Calculated properties

Task: estimate the DFT-PBE result for monoclinic B₄Co₂FeNi (Pm) (+1% uniaxial deformation along [010]) (remark: doubtful).
Answer: density of states N(E) averaged over approximately EF ± 0.2 eV 0.206 states/eV per atom

Q: What does DFT-PBEsol give for Sn2CoZnS4 (P4/mmm)?
A: The ΔHf is -0.2 eV/atom.

Task: estimate the SevenNet-l3i5 (machine-learned potential) result for cubic HfKLaO₆Ti (F4̄3m) (at 9 GPa).
Answer: volume 12 Å³/atom

Task: estimate the DFT-PBE result for tetragonal GaInLa₂O₆ (P4/mmm) (remark: doubtful).
Answer: mh* (harmonic average over directions) 0.615 m_0

Task: estimate the PET-OMat-S (machine-learned potential) result for MnP-type CoP.
Answer: ΔHf -0.6 eV/atom
Experimentally, CoP (Pnma) has a formation enthalpy of -125.6 kJ/mol (298 K, relative to white phosphorus).

Q: What does Tersoff (force field) give for hexagonal GeSi (P6̄m2) ((101̄0) in-plane biaxial strain of +2.4%) (remark: without LO-TO splitting)?
A: The highest phonon wavenumber at q = 0 (without LO–TO splitting) is 493 cm-1.
Experiment gives Si0.5Ge0.5 (diamond-type random alloy, Fd-3m) a highest zone-centre phonon of 490 cm⁻¹ (film, 300 K, Raman scattering).

Task: estimate the DFT-PBE result for trigonal C₂Ge₂Si₃Sn (P3m1).
Answer: unit-cell parameter a 3.648 Å, c 12.10 Å, calculated density 4.433 g/cm³ and average distance from each atom to its closest neighbor 2.099 Å

Q: What does PBEsol+D3(BJ) give for tetragonal CdHgSeTe (I4̄m2) (remark: doubtful: it includes the strain energy of another functional's geometry)?
A: The ΔHf is -0.2 eV/atom.

Q: What does GFN1-xTB (tight binding) give for rhombohedral GeN₈Si₅ (R3̄m) (at 6 GPa)?
A: The calculated VBM–CBM gap is 2.3 eV.

Task: estimate the PET-MAD-S 1.6 (machine-learned potential) result for hexagonal Ga₂MgO₆Si (P6̄m2) (at 4.5 GPa).
Answer: volume 10 Å³/atom

Task: estimate the PBE+D3(BJ) result for rhombohedral PbS₄SiZn (R3m) ((0001) in-plane biaxial strain of -1.5%).
Answer: ε⊥ (normal to the (0001) plane) 0.580 %

Task: estimate the PBE+D3(BJ)-ATM result for cubic GaN ((001) in-plane biaxial strain of -1.2%) (remark: without LO-TO splitting).
Answer: highest phonon wavenumber at q = 0 (without LO–TO splitting) 545 cm-1
Experiment gives unstrained GaN (F-43m) a highest zone-centre phonon of 552 cm⁻¹.